First-principles data

Within HSE06, Cs2LiScF6 (Fm-3m) is found to have a calculated least direct gap of 9.23 eV, a density of 4.33 g/cm³ and an energy above competing phases of 46 meV/atom.

Within r²SCAN+rVV10, RbMoI$_4$ (No. 11) is found to have a magnetic moment of 0.0 μB/atom.

CaPdTe (No. 62) was studied in PBE, where its volume equals 23 Å³/atom.

MnO(SeO$_3$) (No. 11) was studied in r2SCAN, where its density equals 4.46 g/cm³, its energy above competing phases equals 126 meV/atom and its cohesive energy equals 4.13 eV/atom. As measured, MnO(SeO3) (α, NiSO4 type, Cmcm) has a density of 4.175 g/cm³ (X-ray density).

Na$_3$Al(BO$_3$)$_2$ (No. 164) (start: r²SCAN) was studied in G₀W₀@r²SCAN, where its least direct gap by G0W0 from r2SCAN equals 6.24 eV and its excess of the least direct gap over the band gap by G0W0 from r2SCAN equals 0.00 eV.

Ba$_5$Mn$_6$C$_2$P$_6$ (No. 6) was studied in r2SCAN, where its formation energy equals -0.8 eV/atom.

K$_4$Cu$_4$AlF$_{15}$ (No. 11) was studied in r2SCAN, where its largest atomic moment equals 0.74 μB, its magnetisation equals 0.00 T and its lead of parallel spins over the best other order equals -69 meV per magnetic atom.

Within PBE, BaMnF6 (R-3m) is found to have a density of 4.40 g/cm³, an energy above competing phases of -162 meV/atom and a cohesive energy of 4.63 eV/atom. Experiment gives it a density of 4.58 g/cm³ (BaGeF6 type, X-ray density).

Within r²SCAN+U, CsK2FeO4 (Fmm2) is found to have a magnetic moment of 0.0 μB/atom.

Within r²SCAN+rVV10, SrTiO$_3$ (No. 148) is found to have a volume of 13 Å³/atom. When SrTiO3 (Pm-3m) is measured, the volume is 11.91 Å³/atom (diffraction).

CsSrYCl6 (P312) was studied in PBE, where its volume equals 40 Å³/atom.

NaYZnF$_6$ (No. 146) was studied in PBE, where its formation energy equals -3.2 eV/atom.

Lu3BC3 (Cmcm) was studied in r2SCAN, where its density equals 9.81 g/cm³, its energy above competing phases equals -43 meV/atom, its cohesive energy equals 6.64 eV/atom and its states at Fermi level equals 0.107 per eV per atom.

tetragonal BaC2 (I4/mmm) was studied in HSE06, where its calculated band gap equals 2.8 eV.

Within r2SCAN, galaxite (MnAl$_2$O$_4$) is found to have a magnetic moment of 0.0 μB/atom.

Within HSE06, Lu3InS6 (Fdd2) is found to have a calculated least direct gap of 2.49 eV.